DFT results

Task: estimate the PBE+D3(BJ) result for In3Ga2AlN6 (P3m1) (remark: doubtful: the gap is so narrow that the bands may be inverted).
Answer: electron band mass 0.08 m0

Q: What does hybrid DFT (HSE06) give for MgZn2O3 (I-4m2) (-2.4% biaxial strain in the (001) plane)?
A: The calculated direct band gap is 3.163 eV.
In the lab, MgZn2O3 (alloy, P63mc) shows a band gap of 3.99 eV (film, optical transmission).

Q: What does PET-OMat-S (machine-learned potential) give for GeSi5N8 (Pm)?
A: The mean atomic volume is 10.9 Å3/atom.

Q: What does hybrid DFT (HSE06) give for ScGe$_2$SbTe$_5$ (#156)?
A: The calculated bandgap energy is 0.66 eV.